orthorhombic CuIrHf in No. 63, biaxial ε∥ = -1.5%, (010) plane
functional: r²SCAN
volume: 15.9 Å³/atom

orthorhombic nickel monosilicide (NiSi) in No. 71
functional: HISS
remark: doubtful: it relaxed to a cell whose proportions differ from the given one's by over 8%
lowest optical phonon at the zone centre (negative if imaginary): 65.57 cm⁻¹

Hf2SnPbO8 in C2
functional: r²SCAN
remark: doubtful
hole mass (harmonic mean over directions): 2.605 m_e

tetragonal Zn4BeS5 in No. 119, (001) plane strained biaxially by +2.4%, remaining dimensions unchanged
functional: HISS
remark: without LO-TO splitting
top optical phonon: 554 cm-1

hexagonal titanium (Ti) in No. 191, +2.4% [1-100] uniaxial strain
functional: AM05
calculated band gap: 0.00 eV
experimental value: unstrained Ti (P63/mmc): band gap = 0 eV (a metal, no gap)

rhombohedral Au6NbTa2 in No. 166
functional: GGA-PBEsol
volume: 16.8 Å³/atom

orthorhombic HfGe3Zr4N2 in No. 69
functional: HSE03
density of states within about 0.2 eV of the Fermi level: 0.598 states/eV per atom

tetragonal CuNa4KO2Se in No. 123
functional: PBEsol+U
calculated band gap: 1.76 eV

tetragonal W3CrSb8 in No. 89
functional: LDA
remark: not the ground state
density of states within about 0.4 eV of the Fermi level: 0.742 states/eV per atom
spin polarisation near the Fermi level: 2.19 %
largest spin moment on one atom: 2.437 μB

O in Cmcm
functional: PBEsol+SOC
calculated band gap: 1.19 eV

tetragonal trinickel silicide (Ni3Si) in No. 139
functional: RPA@r2SCAN
energy relative to the Pm-3m structure: 69.44 meV/atom

Rh5Zn in Cmmm
functional: HSE
lowest optical phonon at the zone centre (negative if imaginary): 117.2 cm⁻¹

tetragonal AlGa3Ir4 in No. 123
functional: r²SCAN
density of states within about 0.2 eV of the Fermi level: 0.344 states/eV per atom

monoclinic AlIn3N2SbP in No. 8
functional: PET-OMAD-S (machine-learned potential)
lowest optical phonon at the zone centre (negative if imaginary): 52.73 cm⁻¹

antifluorite dilithium telluride in No. 225, biaxial ε∥ = -0.5%, (001) plane
functional: SevenNet-0 (machine-learned potential)
volume: 22.8 Å³/atom
experimental value: unstrained Li2Te (Fm-3m): volume = 22.93 Å³/atom (diffraction)

orthorhombic MoNbTi2Si4 in No. 25
functional: rSCAN
density of states within about 0.2 eV of the Fermi level: 0.516 states/eV per atom